First-principles data

Crystal & Symmetry & Case & measured & Functional & Remark & Result \\
\hline
In$_3$PAsSb & No. 156 & shear strain of +4.5% between the [1-100] and [0001] directions & - & PBEsol & - & mean nearest-neighbor separation 2.627 angstrom; shortest bond length from In to its first coordination sphere 2.548 angstrom; d$_{max}$ from In to its first coordination shell 2.825 angstrom \\
δ-TiH$_2$ & No. 225 & - & volume 7.25 Å³/atom (diffraction) & PBE & - & atomic volume 7 A^3/atom \\
Al$_2$InGaO$_6$ & No. 164 & - & - & LDA & - & average electron effective mass 0.29 mₑ \\
TaVNb$_2$S$_8$ & - & atomically thin sheet & - & WC & doubtful & spin polarization near the Fermi level 27.94 % \\
RuNbO$_4$ & No. 65 & - & - & PBE & - & d$_{max}$ from O to its first coordination shell 2.044 angstrom \\
Pb2PdO3 & Immm & - & - & LDA & - & density of electronic states g(E) within roughly 0.2 eV on either side of the Fermi level 0.147 states/eV per atom \\
Cd$_2$SSe & No. 8 & shear strain of +3% between the [100] and [010] directions & - & GLLB-SC & - & hole conductivity effective mass (directional harmonic mean) 0.375 mₑ \\
ScTeCl & - & atomically thin sheet, in the unit cell of GaTeCl & - & PBEsol & - & IP 7.1 eV \\
MnIr$_2$Au & No. 25 & - & - & LDA & not the ground state; doubtful: it includes the strain energy of another functional's geometry & heat of formation 0.2 eV/atom \\
RbNaO$_8$I$_2$ & No. 166 & - & - & PBE0@PBE & - & computed minimum vertical band gap 5.153 eV \\
antiperovskite Sc3InN & Pm-3m & - & - & PBE & - & Poisson's ratio (Hill) 0.193; v$_L$ (polycrystal) 6.634 km/s; isotropic aggregate V$_S$ 4.091 km/s; θ$_D$ from the mean sound velocity 513.6 K \\
BaAl$_2$HfO$_6$ & No. 123 & - & - & CHGNet 0.3.0 (machine-learned potential) & - & atomic volume 11 A^3/atom \\